vdW-DF-cx gives As$_2$BaCuRu (100) (I$\bar{4}$m2) (8.3 Å thick film) a computed band gap of 0.00 eV.
PBEsol+D3(BJ) predicts that Al$_4$Ba (100) (I4/mmm) (6.8 Å thick film) (remark: doubtful: it includes the strain energy of another functional's geometry) has a surface energy of 1.23 J/m2.
rev-vdW-DF2 predicts that rock-salt titanium nitride (001) (Fm$\bar{3}$m) (10.6 Å thick film) (remark: doubtful: it includes the strain energy of another functional's geometry) has a surface energy of 1.69 J/m2.
r²SCAN predicts that hexagonal Laves phase Os$_2$Sc (10$\bar{1}$0) (13.4 Å thick film) has a mean distance to the nearest neighbour of 2.631 Å, a distance between the film's outermost nuclei of 11.98 Å and a shortest distance between two atoms of 2.386 Å.
PBE gives Al4P3As (R3m) (remark: without LO-TO splitting) a highest zone-center phonon frequency of 448 cm-1.
SCAN gives Bi$_2$O$_2$Te (bismuth oxytelluride) (I4/mmm) a density of states within about 0.4 eV of the Fermi level of 0.047 states/eV per atom.
RPBE+D3 predicts that a (100) thin film of CCsNS (thickness t ≈ 8 Å) has an ionization energy of 5.36 eV.
WC predicts that AlMgPt$_2$ (P2$_1$) (remark: doubtful: it includes the strain energy of another functional's geometry) has a formation energy of -0.87 eV/atom.
PBE+D3(BJ) predicts that a sheet of 1T-SnSe2 (P-3m1) (5 layers) has an ionization energy of 5.82 eV.
PBE gives the (110) surface of SnPb2S3 (I4/mmm) (8.9 Å film) a surface energy of 0.24 J/m2.
SevenNet-0 (machine-learned potential) gives Al$_4$N$_6$ScY (Cm) a bulk modulus of 175 GPa.
PBEsol gives Ca$_2$O$_6$SiTi (P4/mmm) a volume of 10.3 Å³/atom. As measured, Ca2O6SiTi (Fm-3m) has a volume of 10.17 Å³/atom (diffraction).
HSE06@PBE predicts that As$_2$Ga$_2$InP (Imm2) has a computed smallest direct gap of 1.064 eV.
PBEsol gives a two-dimensional crystal of Ga$_6$S$_3$Se$_2$Te (remark: doubtful) an electron affinity of 4.17 eV.
PBE+D3(BJ) predicts that STe$_2$ (C2) has a volume of 27.6 Å³/atom.
HSEsol gives vacancy-ordered double perovskite cesium hexachloroplatinate (Fm$\bar{3}$m) a computed band gap of 3.39 eV. As measured, Cs2PtCl6 (Fm-3m) has an optical gap of 2.16 eV (powder).